| crystal | space group | system | method | result | measured |
|---|---|---|---|---|---|
| Rb2ZnPo2 | Ibam | - | PET-MAD-S 1.6 (machine-learned potential) | E_form -0.89 eV atom⁻¹ | - |
| Sr₂SeI₂ | P3̄m1 | in the unit cell of Sr₂TeI₂ | r²SCAN+D3(BJ) | E_onset (α = 10 μm⁻¹) 4.104 eV; R at 589 nm 11.87 %; n at 589 nm 2.051; extinction coefficient k at 589 nm 0.000; n at 193 nm 2.269; extinction coefficient k at 193 nm 1.416 | - |
| Na₂RuBr₆ | R3̄ | - | r²SCAN+rVV10 | maximum spin magnetic moment on a single atom 1.457 μ_B | - |
| NpRu2Si2 | I4/mmm | - | GGA-PBEsol | mean atomic volume 16.1 Å³ per atom | volume 16.33 Å³/atom (diffraction) |
| RuSi₂ | P4/mmm | - | PBEsol+DMFT | largest screened d-shell local moment in the paramagnetic phase 0.000 μ_B; maximum instantaneous local moment of a d shell 1.391 μ_B; quasiparticle mass enhancement 1.078 | - |
| Mo₃Ru₂ | R3̄m | - | HISS | average DOS within approximately ±0.2 eV of the Fermi level 0.592 states/eV per atom | - |
| ferberite (FeWO₄) | P2/c | +2.25% (001) biaxial strain | optB88-vdW | mean atomic volume 11.4 Å³ per atom | unstrained FeWO4 (P2/c): volume 11.13 Å³/atom (diffraction) |
| Pb₄ZnSe₃Te₂ | R3̄m | - | r²SCAN | calculated minimum direct band gap 0.753 eV | - |